Q: What does r2SCAN+U and HSE06 give for VNb2Ba3O9 (space group P-3m1)?
A: The static permittivity is 26.9.

Task: estimate the r2SCAN+U and HSE06 result for CoTi(PO4)2 (space group P-1).
Answer: static permittivity 9.8

Task: estimate the DFT-r2SCAN result for sodalite-type Al6Sr4O12S.
Answer: static permittivity 9.3

Q: What does DFT-r2SCAN give for beta-strontium imide?
A: The static permittivity is 32.9.

Task: estimate the r2SCAN and r2SCAN+rVV10 result for Bi2CaBa2 (space group Cmc21).
Answer: static permittivity 14.9

Q: What does DFT-r2SCAN give for Sr2TiO4 (space group P21/c)?
A: The static permittivity is 12.0.
As measured, Sr2TiO4 (tetragonal Ruddlesden-Popper n=1, I4/mmm) has a static permittivity of 39.41 (ceramic, Hakki-Coleman dielectric resonator).

Q: What does r2SCAN+U and HSE06 give for PbVO3 (space group P4mm)?
A: The static permittivity is 15.7.

Task: estimate the DFT-r2SCAN result for KMoO6I (space group P21/c).
Answer: static permittivity 12.1

Q: What does r2SCAN and HSE06 give for Ba2O2F6 (space group P-1)?
A: The static permittivity is 11.8.

Task: estimate the DFT-r2SCAN result for Sr2NdTaO6 (space group P21/c).
Answer: static permittivity 30.1
As measured, Sr(Nd0.5Ta0.5)O3 (alloy, P21/c) has a static permittivity of 27.1 (ceramic, at 8.3 GHz).

Q: What does r2SCAN and r2SCAN+rVV10 give for SnCdTl2Te4 (space group I-42m)?
A: The static permittivity is 28.3.

Task: estimate the r2SCAN and r2SCAN+rVV10 result for CuC2NH2Br (space group P-1).
Answer: static permittivity 5.2

Task: estimate the r2SCAN and HSE06 result for Gd2Mo3O12 (space group C2/c).
Answer: static permittivity 12.0
In the lab, Gd2Mo3O12 (Pba2) shows a static permittivity of 9.5 (298 K, constant strain (clamped), at 1 kHz).

Task: estimate the DFT-r2SCAN result for SnCaO2S (space group P4mm).
Answer: static permittivity 10.0

Task: estimate the DFT-r2SCAN result for ErAgW2O8 (space group C2/m).
Answer: static permittivity 15.1

Q: What does DFT-r2SCAN give for barium sulfate (space group Cmcm)?
A: The static permittivity is 6.7.
Experimentally, BaSO4 (barite, Pnma) has a static permittivity of 7.7 (single crystal, principal axis 3).